DFT results

MoAl2Cu (Pmmm, no. 47) / HSE06 / volume: 14 Å³ per atom
ordered Ga0.2Sc0.8N (I-4, no. 82) / HISS / volume: 14 Å³ per atom
TaNbIn (I4mm) / SOGGA / volume: 19 Å³ per atom
SrLaAu2Ga2 (P-3m1, no. 164) / HSE06 / volume: 24 Å³ per atom
In2Ga2SSe3 (Pm, no. 6), -2% biaxial strain in the (001) plane / HSE06+D3(BJ) / volume: 24 Å³ per atom
Ge2SiC (Pmm2) / r2SCAN (remark: doubtful: the k-mesh, or the interpolation on it, may be too coarse) / volume: 16 Å³ per atom
skippenite (Bi2Se2Te) (R-3m), +1.5% biaxial strain in the (0001) plane / HSE06+D3(BJ) / volume: 29 Å³ per atom; vs expt.: unstrained Bi2Se2Te (R-3m): volume = 29.43 Å³/atom (diffraction)
AgZn2GaSe4 (I-42m), +2.4% uniaxial strain along [110] / r2SCAN / volume: 24 Å³ per atom